Computed values

zinc-blende gallium antimonide by DD-r²SCANH with spin-orbit coupling → calculated bandgap 0.58 eV; vs observed: band gap 0.7 eV (sphalerite)
HfNb5C4 (C2/m) by r2SCAN meta-GGA → K0 234 GPa
orthorhombic Ni2SrSi (Pmmn, no. 59) by r2SCAN meta-GGA → calculated bandgap 0.00 eV
α-molybdenum disilicide (I4/mmm, no. 139), (110) surface plane by the study of adsorption in BEEF-vdW (on RPBE's structures) → BEEF-vdW error estimate for E_ads(H) 0.13 eV, standard deviation σ_BEEF of the binding energy of adsorbed CO 0.11 eV, σ_BEEF-vdW(ΔE_ads(H) − ΔE_ads(CO)) 0.13 eV
monoclinic ReTaLa3O10 (Cm, no. 8) by r2SCAN meta-GGA → maximum atomic magnetic moment μ_max 0.38 Bohr magnetons, saturation magnetic polarisation Js 0.00 T, energy gain of the FM state over the most stable alternative spin configuration -1 meV per magnetic atom
SrW2O6 (C2/m) by r²SCAN+U → formation enthalpy -2.47 eV/atom
tetragonal NbHfN2 (P4/mmm, no. 123), (110) surface plane by r2SCAN meta-GGA → work function Φ 2.60 eV
tetragonal ZnLi2GeTe4 (I-4, no. 82) by r2SCAN meta-GGA → formation enthalpy -0.62 eV/atom
La7Ga16ZrO36 (P1) by r2SCAN meta-GGA → formation enthalpy -2.60 eV/atom
Ir31Cu (Pm-3m), no spin by r2SCAN meta-GGA → formation enthalpy 0.01 eV/atom
cubic molybdenum monocarbide (Fm-3m, no. 225) by r2SCAN meta-GGA → D_calc 8.65 g/cm^3, atomization energy per atom 6.46 eV/atom, DOS(EF) 0.582 per eV per atom; vs observed: density 9.15 g/cm³ (fcc)
triclinic Bi4Cd3As2 (P-1, no. 2) by r²SCAN+rVV10 → formation enthalpy 0.07 eV/atom
monoclinic MnGdTeO6 (C2/c, no. 15) by r2SCAN meta-GGA → G-modulus 66 GPa, Young modulus 173 GPa
cubic GaCd24Hg7Se32 (P-43m, no. 215) by r²SCAN+rVV10 → D_calc 6.10 g/cm^3, energy above the lowest-energy combination of other phases 20 meV/atom, atomization energy per atom 2.57 eV/atom, DOS(EF) 0.04 per eV per atom
trigonal In4HgTe3 (P-3m1, no. 164) by r²SCAN+rVV10 → V/N 34.4 Å^3/atom
BiCdS2Cl (Pnma) by r²SCAN+rVV10 → V/N 23.6 Å^3/atom; vs observed: volume 23.76 Å³/atom (293 K, diffraction)
tetragonal Ga2SiSe (I-42d, no. 122), (110) surface plane by r2SCAN meta-GGA → ionization potential 5.22 eV
tetragonal Co2CaP2 (I4/mmm, no. 139), spin-unpolarized by r²SCAN+rVV10 → V/N 13.6 Å^3/atom
hexagonal Pt3Sc5 (P6_3/mcm, no. 193) by r2SCAN meta-GGA → average formation energy E_f for a vacancy set 0.88 eV
Li2Sr2Nb3O10 (I4/mmm) by r²SCAN+rVV10 → D_calc 5.09 g/cm^3, energy above the lowest-energy combination of other phases 9 meV/atom, atomization energy per atom 6.32 eV/atom, DOS(EF) 0.19 per eV per atom
Tc3Al2Si4 (C2) by r2SCAN meta-GGA → D_calc 6.44 g/cm^3, energy above the lowest-energy combination of other phases 81 meV/atom, atomization energy per atom 5.50 eV/atom, DOS(EF) 0.35 per eV per atom
monoclinic V3RbO8 (P2_1/m, no. 11) by a fit to the RPA's screening (on r²SCAN's bands) → range-separation parameter 1.33 Å⁻¹
FeCoSi (P-3m1), double counting: fixed, kelvin: 600 by r²SCAN+DMFT at 600 K with a fixed double counting → DMFT magnetic-ion character of the band-edge states (lesser of the two edge values, 0 if there is no gap or a broad band defines it) 0.00 %
cubic ZnAu4Mg3 (Im-3m, no. 229) by r2SCAN meta-GGA → formation enthalpy -0.51 eV/atom
RhTe2 (Pa-3), (210) surface by r2SCAN meta-GGA → γ_surf 0.55 J m-2
tetragonal In2TcHf3 (P4/mmm, no. 123) by r2SCAN meta-GGA → G-modulus 52 GPa, Young modulus 136 GPa
ScTcGe2 (Immm) by r2SCAN meta-GGA → D_calc 7.22 g/cm^3, energy above the lowest-energy combination of other phases -8 meV/atom, atomization energy per atom 5.12 eV/atom, DOS(EF) 0.33 per eV per atom
tetragonal Sn2ZnBeAs4 (I-4, no. 82) by r²SCAN+rVV10 → D_calc 5.42 g/cm^3, energy above the lowest-energy combination of other phases 5 meV/atom, atomization energy per atom 3.34 eV/atom
tetragonal Ni2CeSi2 (I4/mmm, no. 139), (103) surface plane by r2SCAN meta-GGA → work function Φ 3.78 eV
LiSbF4 (P213) by HSE06 hybrid DFT → calculated Eg (direct) 6.81 eV
orthorhombic GaZr3O (Cmcm, no. 63) by r2SCAN meta-GGA → formation enthalpy -1.50 eV/atom
Co2Ge (Pnma), (001) surface by r2SCAN meta-GGA → γ_surf 1.52 J m-2